Simulation summary

In3P2As (P3m1) by PBE+D3 → softest optical mode frequency at q = 0 (negative if unstable) 40.20 cm^-1
Al2LiNaO4 (C2221, no. 20) by optB88-vdW → reciprocal of the direction-averaged inverse hole effective mass 2.696 m_0
Ru2CrVN4 (P3m1, no. 156) by DFT-PBEsol → cell volume per atom 8.9 Å3/atom
TaAlCa2O6 (P4/mmm, no. 123) by HSE06@PBE → computed band gap 3.60 eV
AlCoRuTa (P4mm, no. 99) by DFT-PBE → lattice parameter a 3.104 Å, lattice parameter c 5.841 Å, mass density 10.86 g/cm³, avg. NN distance rNN 2.615 Å
MoW3Se4Te4 (Pmm2, no. 25), uniaxial [001] strain of -1% by DFT-HSE06 → computed min. direct gap 1.340 eV
V4SrCs2O12 (P4/mmm, no. 123) by TPSS → E_form -2.46 eV atom⁻¹
Co9NbTaTi (P4mm, no. 99), under biaxial strain of +1.5% in the (110) plane by MACE-MPA-0 (machine-learned potential) → cell volume per atom 12.3 Å3/atom
ordered Hf0.5Zr0.5O2 (P-3m1, no. 164), [1-100], [11-20] shear strain component = +6.75% by PBE+D3(BJ) → energy relative to the unstrained structure 27.54 meV per atom, τ 9.260 GPa
Mn2CuAsSe4 (Cm, no. 8), under biaxial strain of +2% in the (001) plane by DFT (LDA) → highest spin magnetic moment among all atomic sites 4.322 Bohr magnetons
Ta2Nb2V3N7 (C2/m), -1.2% biaxial strain in the (001) plane by PET-OMAD-S (machine-learned potential) → energy relative to the unstrained structure 2.982 meV per atom, mean in-plane stress σ∥ (positive = tensile) -3.965 GPa
CrGe2S3 (Immm), +2.4% uniaxial strain along [001] by r2SCAN+rVV10 → net magnetic moment μ 0.67 μ_B/atom
AlIn3N2As2 (C2, no. 5) by DFT-PBEsol → E_form -0.22 eV atom⁻¹
CrBr2 (P42/mnm, no. 136) by DFT-PBE → highest spin magnetic moment among all atomic sites 3.598 Bohr magnetons
Ti3ZrSi3Ge (Pm, no. 6), under biaxial strain of -2.4% in the (001) plane by DFT (LDA) → mean density of states in a window of roughly ±0.2 eV centred on EF 0.332 states/eV per atom
Si3C (P-4m2, no. 115), under biaxial strain of +1.2% in the (001) plane by WC → mean density of states in a window of roughly ±0.2 eV centred on EF 0.094 states/eV per atom
AgCo (Pm-3m, no. 221) by DFT-r2SCAN → net magnetic moment μ 0.98 μ_B/atom
VNb2TaO10 (Pm, no. 6), under 4 GPa pressure by PET-MAD-S 1.6 (machine-learned potential) → cell volume per atom 13.1 Å3/atom
Nb2TaCN2 (Immm, no. 71), under biaxial strain of +1.5% in the (001) plane by DFT-PBE → mean density of states in a window of roughly ±0.2 eV centred on EF 0.453 states/eV per atom, energy relative to the unstrained structure 8.456 meV per atom, mean in-plane stress σ∥ (positive = tensile) 8.078 GPa
hexagonal ZnTe (P63mc, no. 186) by MACE-MPA-0+D3(BJ) (machine-learned potential) (remark: without LO-TO splitting) → highest phonon wavenumber at q = 0 (without LO–TO splitting) 180 cm^-1; vs experiment: ZnTe (zinc blende, F-43m): highest zone-centre phonon 177 cm⁻¹ (single crystal, 300 K, off-resonance Raman)
Ba3CaCo2O6 (Cm) by PBE+U → computed k-mesh bandgap (can be wider than the actual bandgap, values under 0.1 eV given as 0) 1.56 eV
ZrFeSi (Pnma) by DFT-PBE → net magnetic moment μ 0.00 μ_B/atom
TaHfN2 (P-6m2, no. 187) by DFT-r2SCAN (remark: doubtful: it includes the strain energy of another functional's geometry) → E_form -1.58 eV atom⁻¹
TaTi (Cmmm, no. 65), under biaxial strain of +0.5% in the (010) plane by DFT-PBE → density of states at the Fermi level 1.862 states/eV per atom, Fermi velocity averaged over the Fermi surface 3.406 10⁵ m/s, energy relative to the unstrained structure 0.460 meV per atom, mean in-plane stress σ∥ (positive = tensile) 0.939 GPa